| Compound | Symmetry | Case | Method | Remark | Result | measured |
|---|---|---|---|---|---|---|
| orthorhombic ZrAg2Cs2Te4 | No. 21 | gap: HSE06, wavelength: 589, thickness: 500 | r2SCAN with independent particles and HSE06's gap, at 589 nm | - | sub-direct-gap refractive index n(589 nm) 2.86; double refraction at 589 nm (if that is longer than the direct-gap wavelength) 0.052 | - |
| orthorhombic SnZnAsP | No. 24 | - | r2SCAN+rVV10 | - | electron density-of-states effective mass 0.07 m0; valence-band DOS effective mass 0.74 m0; smallest vertical gap to the next band up among states near the conduction band edge 0.60 eV; smallest principal value of the conduction-band effective mass tensor 0.07 m0; m*e along the heaviest axis 0.07 m0; splitting between the spin-up and spin-down conduction band minima 0.00 eV | - |
| monoclinic Ta2SeS2 | No. 11 | (10-1) surface plane | r²SCAN | - | work function Φ 4.5 eV | - |
| hexagonal Pb3Zr5B | No. 193 | (10-10) surface plane | r²SCAN | - | E_surf 1.2 J m-2 | - |
| cubic SnCd6O8 | No. 225 | - | HSE06 | - | calculated Eg^dir 1.44 eV | - |
| tetragonal NbSiO4 | No. 141 | - | r²SCAN | - | net spin moment 0.0 μB per atom | - |
| Ca2Bi10O17 | P1 | interstitial Na | r2SCAN+rVV10, against HSE06's band edges | - | donor ionization energy 0.75 eV; acceptor energy level EA measured from the top of the valence band 2.73 eV; deepest defect energy level (above the VBM or below the CBM, whichever is closer) 0.75 eV | - |
| Fe4Ir | R-3m | - | r²SCAN | - | V/N 12 Å³ per atom | - |
| trigonal Zr3Te2S4 | No. 156 | - | r²SCAN | - | net spin moment 0.0 μB per atom | - |
| MoAl3 | Immm | - | r²SCAN | - | V/N 15 Å³ per atom | MoAl3 (Cm): volume = 15.11 Å³/atom (diffraction) |
| orthorhombic WBi2O6 | No. 29 | cobalt incorporated on the bismuth sublattice (Co_Bi) | r2SCAN, against HSE06's band edges | - | donor ionization energy 2.33 eV; acceptor energy level EA measured from the top of the valence band 1.57 eV; deepest defect energy level (above the VBM or below the CBM, whichever is closer) 1.57 eV | - |
| ScAsS | P4/nmm | neutral S vacancy | r²SCAN | - | vacancy-induced change in total magnetic moment 0.00 Bohr magnetons | - |
| orthorhombic Cu2GeTe2Se | No. 44 | (010) surface plane | r²SCAN | - | work function Φ 4.9 eV | - |
| tetragonal Zr3Ba4O10 | No. 139 | - | r2SCAN+rVV10 | - | density 6.16 g/cm³; signed distance to the hull of all other phases (positive above) 0 meV/atom; cohesive energy (E_coh) 6.83 eV per atom | - |
| tetragonal Rh2Ru | No. 139 | (103) surface plane | RPBE | on (103), O next to Ru, H to Rh | dissociative adsorption barrier of gas-phase H2O (RPBE) 0.62 eV; ΔE‡(H2O* dissociation, RPBE) 0.82 eV; ETS for H2O dissociation in RPBE 0.62 eV | - |
| monoclinic PbAs2O4 | No. 14 | (11-1) surface plane | r²SCAN | - | E_surf 0.3 J m-2 | - |